First-principles data

Mn4Co8Ga3Ge [R-3m] by r2SCAN meta-GGA → shear modulus G 106 GPa, elastic modulus (E) 269 GPa
Ti$_6$Al$_7$ [No. 166] by DFT (PBEsol) → shear modulus G 94 GPa, elastic modulus (E) 223 GPa
Li$_{18}$AgTa$_{17}$O$_{36}$ [No. 38] by r2SCAN meta-GGA → shear modulus G 104 GPa, elastic modulus (E) 258 GPa
Ti$_4$RuAg [No. 123] by r2SCAN meta-GGA → shear modulus G 74 GPa, elastic modulus (E) 189 GPa
ScGa3S6 [R3] by r2SCAN meta-GGA → shear modulus G 27 GPa, elastic modulus (E) 73 GPa
B2 MgAg [Pm-3m] by r2SCAN meta-GGA → shear modulus G 32 GPa, elastic modulus (E) 84 GPa
Pd$_8$Au$_2$Tl [No. 12] by r2SCAN meta-GGA → shear modulus G 44 GPa, elastic modulus (E) 122 GPa
CrHf$_{15}$O$_{32}$ [No. 1] by r2SCAN meta-GGA → shear modulus G 100 GPa, elastic modulus (E) 253 GPa
Nd$_8$MnCr$_7$O$_{24}$ [No. 2] by r²SCAN+U → shear modulus G 80 GPa, elastic modulus (E) 211 GPa
HfZrN2 [P4/mmm] by r2SCAN meta-GGA → shear modulus G 163 GPa, elastic modulus (E) 409 GPa
ScReSi [No. 62] by r2SCAN meta-GGA → shear modulus G 103 GPa, elastic modulus (E) 260 GPa
Y2GaSe [Cmcm] by r2SCAN meta-GGA → shear modulus G 51 GPa, elastic modulus (E) 126 GPa
khatyrkite (CuAl$_2$) by r2SCAN meta-GGA → shear modulus G 44 GPa, elastic modulus (E) 116 GPa [experimental value: shear modulus = 41.4 GPa (4.2 K, ultrasonic pulse-echo), Young's modulus = 103 GPa]
Hf$_2$Nb$_2$C$_3$ [No. 166] by DFT (PBEsol) → shear modulus G 137 GPa, elastic modulus (E) 345 GPa
YRuSi$_2$ [No. 11] by DFT (PBEsol) → shear modulus G 63 GPa, elastic modulus (E) 164 GPa
Li2Ba4Cd3As6 [Cmcm] by r2SCAN meta-GGA → shear modulus G 31 GPa, elastic modulus (E) 76 GPa
Mg$_3$TiO$_2$(BO$_3$)$_2$ [No. 26] by r2SCAN meta-GGA → shear modulus G 73 GPa, elastic modulus (E) 187 GPa
Lu$_{24}$Cu$_7$TiO$_{48}$ [No. 1] by r²SCAN+U → shear modulus G 73 GPa, elastic modulus (E) 189 GPa
Th$_2$AlC$_2$ [No. 139] by r²SCAN+rVV10 → shear modulus G 87 GPa, elastic modulus (E) 212 GPa
Hf$_4$Zn$_2$N [No. 227] by r²SCAN+rVV10 → shear modulus G 67 GPa, elastic modulus (E) 175 GPa
olivine-type NaGdGeO$_4$ by r2SCAN meta-GGA → shear modulus G 44 GPa, elastic modulus (E) 113 GPa
Mg$_3$Al$_{14}$O$_{24}$ [No. 8] by r2SCAN meta-GGA → shear modulus G 111 GPa, elastic modulus (E) 281 GPa
La$_2$InGe$_2$ [No. 127] by r2SCAN meta-GGA → shear modulus G 36 GPa, elastic modulus (E) 90 GPa
Hf$_2$SnSb$_3$ [No. 115] by r²SCAN+rVV10 → shear modulus G 48 GPa, elastic modulus (E) 123 GPa